First-principles data

Crystal  Space group  Method  Bulk modulus [GPa]  measured
InNbO4  P2/c  RPBE  149  bulk modulus = 179 GPa (powder, synchrotron X-ray diffraction under pressure)
dwornikite (NiSO4·H2O)  -  vdW-DF-cx, Reuss's bound, as under hydrostatic pressure  64  bulk modulus = 63.4 GPa (single crystal, single-crystal XRD in a diamond-anvil cell to 2.3 GPa)